Computed values

According to DFT (PBEsol), manganese monoxide (P4₂/mmc, tetragonal) (remark: not the ground state; without LO-TO splitting) has a highest-frequency Γ mode without LO–TO splitting of 628 cm⁻¹. Experiment gives MnO (Fm-3m) a highest zone-centre phonon of 267 cm⁻¹ (295 K, infrared reflectivity).
According to MACE-MPA-0 (machine-learned potential), HgTe (F-43m) (remark: without LO-TO splitting) has a highest-frequency Γ mode without LO–TO splitting of 96 cm⁻¹. When HgTe (zinc blende, F-43m) is measured, the highest zone-centre phonon is 116 cm⁻¹ (film, 1.5 K, resonant Raman scattering).
According to MACE-MPA-0 (machine-learned potential), the Ir-Al compound Ir₃Al (Pm3̄m, cubic) (on the lattice of Ir3In) (remark: without LO-TO splitting) has a highest-frequency Γ mode without LO–TO splitting of 150 cm⁻¹.
At the MACE-MPA-0 (machine-learned potential) level, the zirconium hafnium oxide Zr₃Hf₂O₁₀ (C2/m, monoclinic) (remark: without LO-TO splitting) shows a highest-frequency Γ mode without LO–TO splitting of 647 cm⁻¹.
At the PET-OMat-S (machine-learned potential) level, Cr4AlGeC2 (P-6m2) (remark: without LO-TO splitting) shows a highest-frequency Γ mode without LO–TO splitting of 652 cm⁻¹.
According to DFT-LDA, InAlSb2 (P-4m2) (at 4 GPa) (remark: without LO-TO splitting) has a highest-frequency Γ mode without LO–TO splitting of 338 cm⁻¹.
According to DFT (PBEsol), MgInAlO4 (R3m) (+2% uniaxial strain along [1-100], other dimensions held) (remark: without LO-TO splitting) has a highest-frequency Γ mode without LO–TO splitting of 691 cm⁻¹.
At the DFT (PBEsol) level, the zirconium hafnium carbide ZrHfC₂ (R3̄m, rhombohedral) (remark: without LO-TO splitting) shows a highest-frequency Γ mode without LO–TO splitting of 680 cm⁻¹.
At the PBEsol+U level, Zn₂SSe (P4̄m2, tetragonal) (+2.4% biaxial strain in the (110) plane) (remark: without LO-TO splitting) shows a highest-frequency Γ mode without LO–TO splitting of 282 cm⁻¹.
According to PET-OMat-S (machine-learned potential), NiCoIrAl3 (P4mm) (remark: without LO-TO splitting) has a highest-frequency Γ mode without LO–TO splitting of 403 cm⁻¹.
According to DFT-LDA, the mercury zinc telluride HgZnTe₂ (P3m1, trigonal) (remark: without LO-TO splitting) has a highest-frequency Γ mode without LO–TO splitting of 181 cm⁻¹.
At the rigid-ion Morse (force field) level, SrSc2TiO6 (R3) (remark: without LO-TO splitting) shows a highest-frequency Γ mode without LO–TO splitting of 806 cm⁻¹.
According to PET-OMAD-S (machine-learned potential), B2 ruthenium aluminide (Pm3̄m, cubic) (+2% uniaxial strain along [111], other dimensions held) (remark: without LO-TO splitting) has a highest-frequency Γ mode without LO–TO splitting of 313 cm⁻¹.
At the DFT (PBEsol) level, the potassium lithium sulfide KLiS₂ (P3m1, trigonal) (remark: without LO-TO splitting) shows a highest-frequency Γ mode without LO–TO splitting of 466 cm⁻¹.
According to DFT (PBE), the scandium indium nitride ScInN₂ (P3m1, trigonal) (+3.6% biaxial strain in the (0001) plane) (remark: without LO-TO splitting) has a highest-frequency Γ mode without LO–TO splitting of 515 cm⁻¹.
According to EAM (force field), D022 MoAl₃ (remark: doubtful: it relaxed to a cell whose proportions differ from the given one's by over 8%; without LO-TO splitting) has a highest-frequency Γ mode without LO–TO splitting of 268 cm⁻¹.